* In (space group P63/mmc): PBE (remark: doubtful) density of states within about 0.2 eV of the Fermi level 0.442 states/eV per atom, mean Fermi velocity 12.22 10⁵ m/s
* Ga₂AlP₂As (space group P3m1, trigonal): PBEsol hole mass (harmonic mean over directions) 0.228 m_e
* Sn₂Ge₂SeSTe₂ (space group Pm, monoclinic), +1.5% (001) biaxial strain: rev-vdW-DF2 (remark: doubtful) energy relative to the unstrained cell 5.206 meV/atom
* ScPb₂NbO₆ (space group Pmm2, orthorhombic), ε_biax = -3% in the (010) plane, all other strains zero: mBJ calculated smallest direct gap 2.808 eV; vs expt.: unstrained ScPb2NbO6 (alloy, Pm-3m): band gap = 3.2 eV (optical absorption edge)
* W2Mo2S7Te (space group P3m1), +0.75% biaxial strain in the (0001) plane: PBE+D3(BJ) energy relative to the unstrained cell 1.586 meV/atom, mean in-plane stress, positive in tension 2.010 GPa
* HfZr₂N₃ (space group P2₁/m, monoclinic): PBE calculated band gap 0.00 eV
* fluorite-type SiO₂ (space group Fm3̄m, cubic), at 8 GPa: PBE volume 7.9 Å³ per atom; vs expt.: SiO2 (P3221) at ambient pressure: volume = 12.56 Å³/atom (298 K, diffraction)
* CoB (space group Pnma), +1.2% uniaxial strain along [010]: PET-OMat-S (machine-learned potential) energy relative to the unstrained cell 1.291 meV/atom, uniaxial stress, positive in tension 4.460 GPa
* AlSb₂PTe₅ (space group P3̄m1, trigonal), P3̄m1-type order, 33% pairs of dissimilar atoms: rev-vdW-DF2 formation energy -0.04 eV per atom
* C15 ZrV2 (space group Fd-3m): PBEsol volume 15.9 Å³ per atom; vs expt.: volume = 17.15 Å³/atom (diffraction)
* WGeSi (space group I4mm, tetragonal), +0.75% (001) biaxial strain: PBEsol volume 14.3 Å³ per atom
* CaHf₄O₈ (space group R3̄m, rhombohedral): CHGNet 0.3.0 (machine-learned potential) (remark: doubtful: it relaxed to a cell whose proportions differ from the given one's by over 8%) volume 14.6 Å³ per atom